zincblende CSi, uniaxial [001] strain of -1% / HSE06 / computed smallest direct gap: 5.760 eV; vs experiment: unstrained CSi (cubic, F-43m): smallest direct gap 6.0 eV (300 K)
tetragonal C₃Si₂Ti in I4̄m2, (001) biaxial strain, ε = +1% / PET-OMAD-S (machine-learned potential) / volume: 11.3 Å³ per atom
B1 LaSb / PBE / density of states within about 0.2 eV of the Fermi level: 0.132 states/eV per atom
trigonal AlN₂Y in P3m1, (0001) biaxial strain, ε = +1% / LDA / volume: 13.9 Å³ per atom
Li2AuGa in F-43m / LDA / bulk modulus: 79 GPa
CdHgSe2 in P-4m2 / Stillinger-Weber (force field) / energy of mixing from HgSe and CdSe in the F-43m structure: 0.091 meV/atom
LiISe3 in P63 / PBEsol (remark: doubtful) / formation energy: -0.30 eV per atom
tetragonal AsSn in I4mm, using the SnP cell parameters / r²SCAN / density of states within about 0.2 eV of the Fermi level: 0.219 states/eV per atom / mean Fermi velocity: 15.38 10⁵ m/s / Drude plasma energy (mean over directions): 7.789 eV / Drude plasma energy (in the basal plane): 9.256 eV / Drude plasma energy (along c): 3.264 eV / resistivity times mean free path, ρλ (mean over directions): 12.44 10⁻¹⁶ Ω m²
ilmenite CdO₃Ti in R3̄ / PET-OMAD-S (machine-learned potential) / volume: 11.7 Å³ per atom; vs experiment: volume 11.85 Å³/atom (diffraction)
anti-CdCl2-type Cs₂O / PBEsol / hole mass (harmonic mean over directions): 2.311 m_e / shear modulus (Hill average): 3.31 GPa / Young's modulus (Hill average): 8.47 GPa / elastic constant C11: 23.06 GPa / elastic constant C12: 7.13 GPa
AlB2-type B₂Nb in P6/mmm, uniaxial [112̄0] strain of -2% / PBE / density of states within about 0.2 eV of the Fermi level: 0.339 states/eV per atom / mean Fermi velocity: 8.362 10⁵ m/s
zincblende CdSe in F4̄3m, (001) biaxial strain, ε = +0.5% / PBEsol / Poisson's ratio (Hill average): 0.361 / longitudinal speed of sound in a polycrystal: 3.551 km/s / transverse speed of sound in a polycrystal: 1.656 km/s / elastic Debye temperature: 182.4 K; vs experiment: unstrained CdSe (P63mc): Poisson's ratio 0.37, longitudinal speed of sound 3.68 km/s (polycrystal, 295 K, ultrasonic pulse-echo), transverse speed of sound 1.54 km/s (single crystal, 300 K, piezoelectrically active shear mode), Debye temperature 181 K
Ta2NbN3 in P-62m / PBEsol / phonon-limited resistivity at 300 K: 13.1 μΩ cm
half-Heusler FeNbSb / PBEsol / Poisson's ratio (Hill average): 0.295 / longitudinal speed of sound in a polycrystal: 5.843 km/s / transverse speed of sound in a polycrystal: 3.149 km/s / elastic Debye temperature: 406.9 K; vs experiment: Debye temperature 375 K (polycrystal, calorimetric, C/T vs T² fit below 11 K)
alpha-Zr in P6₃/mmc, under 4.5 GPa pressure / PBEsol / lattice constant a: 3.132 Å / lattice constant c: 5.069 Å / density: 7.035 g/cm³ / mean distance to the nearest neighbour: 3.113 Å / shortest distance from Zr to its first shell of neighbours: 3.113 Å / longest distance from Zr to its first shell of neighbours: 3.132 Å; vs experiment: Zr (P63/mmc) at ambient pressure: a = 3.231, c = 5.148 Å; Zr (α, P63/mmc) at ambient pressure: density 6.5 g/cm³
zinc-blende HgSe in F-43m / PBEsol / volume: 29.0 Å³ per atom; vs experiment: volume 28.07 Å³/atom (diffraction)